{"compound": "Ti2CO6", "space_group": "C222", "method": "DFT-PBE", "formation energy [eV per atom]": -2.34}
{"compound": "Si5C3Ge2", "space_group": "Cm", "system": "neutral Si vacancy (site 2 of 3), 30-atom cell, from the pure elements", "method": "DFT-PBEsol", "remark": "doubtful", "formation energy [eV]": 0.10}
{"compound": "Ga2SeS", "space_group": "P3m1", "system": "neutral Se-on-S antisite (site 2 of 4), 48-atom cell, from the pure elements", "method": "PBE+D3(BJ)", "formation energy [eV]": 0.30}
{"compound": "wurtzite CdSe (10-10) surface", "space_group": "P63mc", "system": "15.2 Å film", "method": "DFT (LDA)", "ionization potential [eV]": 5.96, "experimental value": "CdSe (P63mc): ionisation energy 6.6 eV (photoemission threshold)"}
{"compound": "AlB2-type HfB2", "space_group": "P6/mmm", "method": "DFT-PBEsol", "density of states within about 0.4 eV of the Fermi level [states/eV per atom]": 0.088, "shear modulus (Hill average) [GPa]": 251.3, "Young's modulus (Hill average) [GPa]": 571.1, "elastic constant C11 [GPa]": 618.7, "elastic constant C12 [GPa]": 68.88, "elastic constant C13 [GPa]": 132.1, "experimental value": "shear modulus 228 GPa, Young's modulus 500 GPa (polycrystal)"}
{"compound": "Nb3CN2 (001) surface", "space_group": "Immm", "system": "9.5 Å film", "method": "DFT (LDA)", "work function [eV]": 3.83}
{"compound": "ordered Hf0.5Zr0.5N (110) surface", "space_group": "P4/mmm", "system": "9.0 Å film", "method": "DFT-PBEsol", "density of states within about 0.2 eV of the Fermi level [states/eV per atom]": 0.396}
{"compound": "HfSi2O6", "space_group": "C2", "method": "DFT-PBEsol", "mean electron effective mass [electron masses]": 0.54}
{"compound": "In2Fe2CSe", "space_group": "P4mm", "system": "Sb substituting for Se, 1 in 4", "method": "DFT-PBE", "density of states within about 0.4 eV of the Fermi level [states/eV per atom]": 0.630}
{"compound": "NaLiAl2O4 (010) surface", "space_group": "C2/m", "system": "7.1 Å film", "method": "HSE06@PBE", "electron affinity [eV]": 1.83}
{"compound": "SnSi2CGe2 (100) surface", "space_group": "Imm2", "system": "3.8 Å film", "method": "PET-MAD-S 1.6 (machine-learned potential)", "surface energy [J/m²]": 0.98}
{"compound": "PtSeTe", "space_group": "P3m1", "system": "(11-20) surface, 5.9 Å film", "method": "DFT-PBE", "surface energy [J/m²]": 0.67}
{"compound": "SiO2", "space_group": "I4/mcm", "system": "neutral Si interstitial, 24-atom cell, Si-rich", "method": "DFT-PBE", "remark": "doubtful: it includes the strain energy of another functional's geometry", "formation energy [eV]": 4.22}
{"compound": "Ru2Al3", "space_group": "I4/mmm", "system": "zinc incorporated on the aluminum sublattice (Zn_Al) (next to 9 Al and 5 Ru), 1 in 15", "method": "DFT (LDA)", "density of states within about 0.4 eV of the Fermi level [states/eV per atom]": 0.364}
{"compound": "TiMoAl6 (010) surface", "space_group": "C2/m", "system": "9.5 Å film", "method": "EAM (force field)", "surface energy [J/m²]": 1.08}
{"compound": "B3 AlAs (110) surface", "system": "18.1 Å film", "method": "DFT-r2SCAN", "calculated band gap [eV]": 1.25, "experimental value": "bulk AlAs (F-43m): band gap 2.16 eV (298 K)"}